Computed values

1. B11 AgZr [P4/nmm]: GGA-PBE a-axis lattice constant 3.497 angstrom, c lattice constant 6.639 angstrom [experimental value: a = 3.468, c = 6.603 Å (diffraction)]
2. Na2Ti6O13 [C2/m]: AM05 calculated Eg 3.06 eV [experimental value: band gap 3.5 eV (powder)]
3. sulvanite VCu₃S₄: r2SCAN+rVV10 cohesive energy per atom 4.40 eV per atom
4. H₄B₂O₄ (bis-boronic acid) [P2₁/c]: HSE06+D3 volume per atom 9.1 Å3/atom [experimental value: volume 8.98 Å³/atom (273 K, diffraction)]
5. EuK₂GeSe₅ [P2₁/c], based on the r²SCAN-rVV10 crystal structure: CAM-B3LYP calculated minimum direct band gap 4.64 eV [experimental value: band gap 1.84 eV (monoclinic)]
6. AgLaSb₂ [P4/nmm]: BEEF-vdW ΔEf -0.72 eV per atom
7. brucite magnesium dihydroxide: r2SCAN+rVV10 (remark: of the electrons alone, at long wavelengths) refr. index 1.58, birefringence magnitude 0.00217 [experimental value: refractive index 1.57 (brucite, at 589 nm, single listed value), size of the birefringence 0.021 (brucite, optically positive)]
8. skutterudite rhodium triarsenide: LAK C33 210 GPa, C44 74.0 GPa, C66 74.0 GPa